1. vacancy-ordered double perovskite Cs2HfBr6: DFT-r2SCAN volume 36.7 Å³ per atom
2. tetragonal LaRh2Si2N [I4/mmm], +3% isotropic strain within the (100) plane: HISS lowest optical phonon at the zone centre (negative if imaginary) 101.0 cm⁻¹
3. tetragonal NbRhIr2 [P4/mmm]: DFT (LDA) bulk modulus 340 GPa
4. Sn4ZrS9Te [P3m1]: HSE06+D3(BJ) elastic constant C33 42.66 GPa, elastic constant C44 13.04 GPa, Poisson's ratio (Hill average) 0.252
5. Ag2InAuSn2 [P-4m2]: SevenNet-l3i5 (machine-learned potential) (remark: doubtful: it relaxed to a cell whose proportions differ from the given one's by over 8%; without LO-TO splitting) highest zone-center phonon frequency 129 cm⁻¹
6. MgS [F-43m]: DFT-r2SCAN volume 22.6 Å³ per atom [expt.: MgS (Fm-3m): volume 17.61 Å³/atom (diffraction)]
7. tetragonal Ba3Lu2S6 [I4/mmm]: r2SCAN-L calculated smallest direct gap 1.739 eV
8. Sr4AuGa [P4/mmm]: MACE-MPA-0 (machine-learned potential) shear modulus (Hill average) 13.56 GPa, Young's modulus (Hill average) 33.74 GPa, elastic constant C11 51.78 GPa, elastic constant C12 10.41 GPa, elastic constant C13 11.95 GPa, elastic constant C33 30.40 GPa
9. hexagonal LuZr3 [P-6m2]: mBEEF volume 24.3 Å³ per atom
10. orthorhombic ordered Nb0.5Ta0.5Mo2 [Cmmm]: DFT-HSE06 elastic Debye temperature 430.5 K
11. K2VBr3F [Immm]: PBEsol+DMFT (remark: not the ground state) largest lasting moment of a d shell in the paramagnet 2.975 μB, largest instantaneous moment of a d shell 3.030 μB
12. Ca4AgZn [P4/mmm]: DFT-PBEsol density of states within about 0.2 eV of the Fermi level 0.929 states/eV per atom, shear modulus (Hill average) 16.36 GPa, Young's modulus (Hill average) 41.03 GPa, elastic constant C11 52.92 GPa, elastic constant C12 15.71 GPa, elastic constant C13 17.42 GPa
13. tetragonal LaCuOTe [P4/nmm]: HISS calculated band gap 2.67 eV [expt.: band gap 2.29 eV (powder, 293 K, diffuse reflectance)]
14. rhombohedral BaGeF [R-3m]: DFT-HSE06 volume 24.0 Å³ per atom
15. MgCd2Sn2Te5 [I-4m2]: AM05 (remark: doubtful: the gap is so narrow that the bands may be inverted) mean electron effective mass 1.51 electron masses
16. tetragonal AlB2N2P [I-4m2]: DFT-PBEsol mean electron effective mass 0.33 electron masses
17. trigonal ordered Ba0.5Sr0.5AgSb [P-3m1]: DFT-r2SCAN (remark: doubtful: the gap is so narrow that the bands may be inverted) mean electron effective mass 0.29 electron masses
18. ScTaO4 [P21/c]: r2SCAN+rVV10 (remark: doubtful: it includes the strain energy of another functional's geometry) formation energy -3.53 eV per atom
19. hexagonal TiPtGe [P6_3/mmc]: DFT (LDA) calculated band gap 0.00 eV
20. trigonal BaLaNi2Bi2 [P-3m1]: DFT-HSE06 lowest optical phonon at the zone centre (negative if imaginary) 54.62 cm⁻¹
21. cubic Ni3Si [Pm-3m], shear strain of +4.5% between the [110] and [001] directions: WC density of states within about 0.2 eV of the Fermi level 0.550 states/eV per atom, mean Fermi velocity 1.525 10⁵ m/s, energy relative to the unstrained cell 9.879 meV/atom, shear stress 6.939 GPa
22. rhombohedral Zr3Si3N8 [R-3m]: DFT-PBEsol hole mass (harmonic mean over directions) 0.632 m_e, shear modulus (Hill average) 82.62 GPa, Young's modulus (Hill average) 221.5 GPa, highest zone-centre vibration of the computed cell 874.6 cm⁻¹, energy of mixing from Si3N4 and Zr3N4 in the Fd-3m structure 279.7 meV/atom, Poisson's ratio (Hill average) 0.340
23. rhombohedral BaPbF6 [R-3]: DFT-r2SCAN (remark: doubtful) hole mass (harmonic mean over directions) 3.412 m_e
24. tetragonal RbLiTeO4 [I-4]: r2SCAN+D3(BJ)-ATM static dielectric constant 5.0
25. trigonal TiSnPtSe6 [P3m1]: optB88-vdW volume 23.6 Å³ per atom
26. tetragonal ZrTa2Ru [P4mm]: DFT-r2SCAN resistivity times mean free path, ρλ (in the basal plane) 7.595 10⁻¹⁶ Ω m², resistivity times mean free path, ρλ (along c) 16.44 10⁻¹⁶ Ω m²
27. tetragonal KLi2VO4 [I-42m]: r2SCAN0 calculated smallest direct gap 6.746 eV
28. tetragonal HfZrAuAg [P4mm]: GAM formation energy -0.16 eV per atom
29. MgWS4 [P2/c]: DFT-HSE06 calculated band gap 0.40 eV
30. 1T-TiS2, +2% uniaxial deformation along [11-20], cell otherwise fixed: rVV10 (remark: without LO-TO splitting) highest zone-center phonon frequency 339 cm⁻¹
31. monoclinic Nb5Hf [C2/m], ε_[100] = -0.5%, uniaxial: PET-OMat-S (machine-learned potential) energy relative to the unstrained cell 0.125 meV/atom, uniaxial stress, positive in tension -0.422 GPa
32. tetragonal Co4Rh [I4/m]: DFT-r2SCAN net magnetic moment 1.72 μB per atom